Simulation summary

LiMgPdGa (space group #216) | r²SCAN+rVV10 | cell volume per atom: 15.2 Å3/atom
Nb3TeBr3Cl4 (space group #156) | r²SCAN+rVV10 | net magnetic moment μ: 0.00 μB per atom
wurtzite-stannite Cu2MgSiS4 | hybrid DFT (HSE06) | calculated min. direct gap: 3.06 eV | volumetric mass density: 3.37 g/cm^3 | formation energy with respect to competing phases: -26 meV per atom; vs expt.: band gap 3.2 eV (powder, UV/Vis/NIR diffuse reflectance), density 3.392 g/cm³ (orthorhombic, from X-ray cell)
Nb2Au3 (space group I4/mmm), (001) surface | the study of adsorption in HSE06 (starting from r²SCAN's structures) | adsorption energy E_ads of H at the HSE06 level: 0.04 eV | adsorption energy E_ads of N at the HSE06 level: 1.86 eV | ΔΔE_ads(H − N) from HSE06 hybrid DFT: -1.82 eV